{"compound": "chalcopyrite BeSiAs2", "space_group": "I-42d", "system": "temperature: 300", "method": "r2SCAN+rVV10", "maximum directional lattice thermal conductivity at room temperature from the Boltzmann transport equation with r2SCAN [W m-1 K-1]": 129.42, "average lattice thermal conductivity κL at room temperature without isotope scattering (Boltzmann transport equation, r2SCAN) [W m-1 K-1]": 128.73, "four-phonon contribution to the total scattering rate of heat-carrying phonons at room temperature (BTE, r2SCAN) [%]": 14.0, "mean free path above which phonons carry half of the heat at room temperature (Boltzmann transport, r²SCAN) [nm]": 399.3, "r2SCAN-BTE κl ∥ a at room temperature [W m-1 K-1]": 126.58, "lattice thermal conductivity along the b axis at room temperature (BTE, r2SCAN) [W m-1 K-1]": 126.58}
{"compound": "MgTa2S4", "space_group": "Pnnm", "method": "DFT-r2SCAN", "ΔHf [eV atom⁻¹]": -1.38}
{"compound": "MgS", "space_group": "F-43m", "method": "DFT-HSE06", "cell volume per atom [Å3/atom]": 22.7, "lab value": "MgS (Fm-3m): volume 17.61 Å³/atom (diffraction)"}
{"compound": "Ca7(CN2)3F8", "space_group": "R-3m", "method": "r2SCANh", "theoretical electronic band gap [eV]": 5.23}
{"compound": "Ir2SnSb4Te", "space_group": "Pnnm", "method": "DFT-r2SCAN", "bulk modulus [GPa]": 103}
{"compound": "CaTa2O6", "space_group": "P-31m", "method": "r2SCANh", "net magnetization [μB/atom]": 0.00}
{"compound": "o-Ni4B3", "method": "Meep, on r2SCAN", "extinction ratio of the wire grid at 365 nm [dB]": 23.5, "transmittance of the wire-grid polariser at a wavelength of 365 nm [%]": 65}
{"compound": "MnCo2B4", "space_group": "Immm", "method": "DFT-r2SCAN", "direction-averaged CLTE at room temperature (full QHA with r2SCAN) [ppm/°C]": 7.8, "percentage of the positive CTE contribution offset by negative-Grüneisen modes at room temperature (r2SCAN) [%]": 0.00}
{"compound": "CdZnSiTe4", "space_group": "I-4", "method": "DFT-r2SCAN", "crystal density [g/cm^3]": 5.39, "ΔE vs. competing phases [meV/atom]": 13, "E_coh per atom [eV atom⁻¹]": 2.68}
{"compound": "VOs3BeB7", "space_group": "P63mc", "method": "DFT-r2SCAN", "ρ(300 K) [μΩ cm]": 16.9}
{"compound": "NiZn2", "space_group": "Cmmm", "method": "DFT-r2SCAN", "shear modulus G [GPa]": 51, "Young's modulus of elasticity [GPa]": 136}
{"compound": "Sc3MgIr4", "space_group": "Im-3m", "method": "DFT-r2SCAN", "crystal density [g/cm^3]": 12.02, "ΔE vs. competing phases [meV/atom]": -4, "E_coh per atom [eV atom⁻¹]": 6.24, "DOS at EF [per eV per atom]": 0.31}
{"compound": "Na2Cr3Hf4Si3O24", "space_group": "P1", "method": "r2SCAN, of the electrons alone, at long wavelengths", "n": 1.827, "birefringence": 0.058}
{"compound": "Zn2InOF5", "space_group": "Pmn21", "method": "r2SCAN+rVV10", "energy separation to the next conduction band at the CBM [eV]": 2.15, "smallest energy separation to the next band among states near the valence band maximum [eV]": 0.00, "lowest hole effective mass in any crystal direction [m_e]": 9.58, "highest hole effective mass in any crystal direction [m_e]": 11.82, "magnitude of the exchange splitting of the valence band edge [eV]": 0.00, "splitting between the top two valence bands at the VBM [eV]": 0.11}
{"compound": "RbAsP2O7", "space_group": "P-1", "method": "DFT-r2SCAN", "cell volume per atom [Å3/atom]": 16.3}
{"compound": "Ni2(SeO3)F2", "space_group": "Pnma", "method": "r2SCAN+U", "net magnetization [μB/atom]": 0.00}
{"compound": "cubic Mn3Ga", "space_group": "Fm-3m", "method": "OFR2", "max. atomic moment [μB]": 3.06, "spontaneous magnetization [T]": 0.00, "magnitude of the spin polarisation P at the Fermi energy [%]": 97, "lowest energy among non-FM spin configurations, referenced to FM [meV per magnetic atom]": -88, "lab value": "Mn3Ga (I4/mmm): ordered moment 2 μB (powder, for Mn, neutron diffraction); Mn3Ga (cubic D0_3, Fm-3m): saturation magnetisation 0.113 T (film, 300 K, on V-buffered MgO, possible atomic disorder)"}
{"compound": "CsK2P", "space_group": "P63mc", "system": "(0001) slab", "method": "r2SCAN+rVV10", "surface energy γ [J m-2]": 0.22}
{"compound": "Nb5MoB12", "space_group": "Pmmm", "method": "DFT-r2SCAN", "ΔHf [eV atom⁻¹]": -0.67}
{"compound": "Ti3Sb", "space_group": "Pm-3n", "method": "DFT-PBEsol", "shear modulus G [GPa]": 30, "Young's modulus of elasticity [GPa]": 83}
{"compound": "CuCo4O5", "space_group": "P-1", "method": "r2SCAN+U+rVV10", "bulk modulus [GPa]": 193}
{"compound": "TiTaO4", "space_group": "P21/c", "method": "DFT-r2SCAN", "ΔHf [eV atom⁻¹]": -3.14}
{"compound": "spinel CdIn2Se4", "space_group": "Fd-3m", "system": "(310) surface", "method": "r2SCAN+rVV10", "surface energy γ [J m-2]": 0.53}
{"compound": "Tb2Fe12As7", "space_group": "P-6", "method": "DFT-r2SCAN", "remark": "4f moments left out", "net magnetization [μB/atom]": 0.00}
{"compound": "SrGa2P2", "space_group": "R-3m", "method": "DFT-HSE06", "theoretical electronic band gap [eV]": 0.56}
{"compound": "Lu2FeCo3", "space_group": "P4332", "method": "DFT-r2SCAN", "ΔHf [eV atom⁻¹]": -0.20}
{"compound": "B6C", "space_group": "R-3m", "method": "DFT-r2SCAN", "crystal density [g/cm^3]": 2.36, "ΔE vs. competing phases [meV/atom]": 54, "E_coh per atom [eV atom⁻¹]": 6.41, "DOS at EF [per eV per atom]": 0.08}
{"compound": "tetragonal Mo5Si3", "space_group": "I4/mcm", "system": "(301) surface", "method": "DFT-r2SCAN", "surface energy γ [J m-2]": 2.64}
{"compound": "orthorhombic MgSiN2", "space_group": "Pna21", "method": "a fit to the RPA's screening (on r2SCAN's bands)", "screening parameter [Å⁻¹]": 1.40}
{"compound": "WFe2B2", "space_group": "P4/mbm", "method": "DFT-r2SCAN", "cell volume per atom [Å3/atom]": 9.7}
{"compound": "Mn5TiO12", "space_group": "C2/m", "method": "DFT-HSE06", "cell volume per atom [Å3/atom]": 9.3}
{"compound": "TlCu3In6SiTe13", "space_group": "R3", "method": "r2SCAN+rVV10", "net magnetization [μB/atom]": 0.00}